r2SCAN+U gives TiInCdF6 in P1 (remark: the magnetic order is undecided) a net magnetic moment μ of 0.11 μ_B/atom.

r²SCAN gives Al4GaCuO8 in F-43m a net magnetic moment μ of 0.00 μ_B/atom.

r²SCAN predicts that SnIrNiMnV4 in P1 has a net magnetic moment μ of 0.11 μ_B/atom.

r²SCAN predicts that WSc2 in Fd-3m (remark: the magnetic order is undecided) has a net magnetic moment μ of 0.00 μ_B/atom.

r²SCAN gives K3OsNb2O12B2 in Pmm2 a net magnetic moment μ of 0.00 μ_B/atom.

r²SCAN gives WPt2O5 in C2/m a net magnetic moment μ of 0.00 μ_B/atom.

r²SCAN gives NbMoO2 in Pm (remark: the magnetic order is undecided) a net magnetic moment μ of 0.17 μ_B/atom.

r²SCAN gives Zn6VTi in Fm-3m a net magnetic moment μ of 0.00 μ_B/atom.

r2SCAN+rVV10 predicts that Cu4BiO3 in P-1 (remark: the magnetic order is undecided) has a net magnetic moment μ of 0.10 μ_B/atom.

r2SCAN+U predicts that FeCuO2 in P-1 has a net magnetic moment μ of 0.00 μ_B/atom. In experiments on FeCuO2 (delafossite, rhombohedral, R-3m), the saturation moment per atom is 1.25 μB (powder, in a saturating field, 8 K, pulsed-field magnetization).

r²SCAN gives Sc3Ag in I4/mcm a net magnetic moment μ of 0.00 μ_B/atom.

r2SCAN+rVV10 predicts that GaO(CO2)F in P63mc has a net magnetic moment μ of 0.00 μ_B/atom.

r²SCAN gives SrCrCoPdP3 in Pnnm a net magnetic moment μ of 0.00 μ_B/atom.

r²SCAN predicts that TiAlSi2C3N in P3m1 has a net magnetic moment μ of 0.00 μ_B/atom.

r²SCAN predicts that GaYTeO6 in Pc has a net magnetic moment μ of 0.00 μ_B/atom.

r²SCAN gives K2NiF4-type Ca2SiO4 a net magnetic moment μ of 0.00 μ_B/atom.